According to PET-OMat-S (machine-learned potential), AgSbTe$_2$ (R3m) has a volume per atom of 37.1 A^3/atom. As measured, AgSbTe2 (P4/mmm) has a volume of 27.91 Å³/atom (293 K, diffraction). According to r2SCAN, TaRuCo$_2$ (P4/mmm) has a density of states within about 0.2 eV of the Fermi energy of 0.901 states/eV per atom and a ⟨v$_F$⟩ of 3.437 10⁵ m/s. According to LDA+U, MoHfO$_4$ (Cmmm) (under 8 GPa pressure) has a magnetization M of 0.33 μ_B/atom. According to PBEsol, HfSnS$_4$ (Cmmm) (-0.75% uniaxial strain parallel to [100]) has a calculated bandgap of 0.00 eV. According to PBE, BaCaMn$_2$O$_6$ (P4/mmm) (remark: not the ground state) has a maximum local spin moment of 2.437 Bohr magnetons. According to PBE+U, MgZnTi$_2$O$_6$ (R3) (+1% (0001) biaxial strain, out-of-plane dimension fixed) (remark: doubtful: it includes the strain energy of another functional's geometry) has an elastic strain energy of 1.891 meV/atom. At the PBEsol level, LaPtSb (P-6m2) shows a bulk modulus B of 97 GPa. According to PBEsol, Si$_2$CGe (Cm) (uniaxial [100] strain of +2.4%, laterally clamped) has a calculated bandgap of 0.00 eV.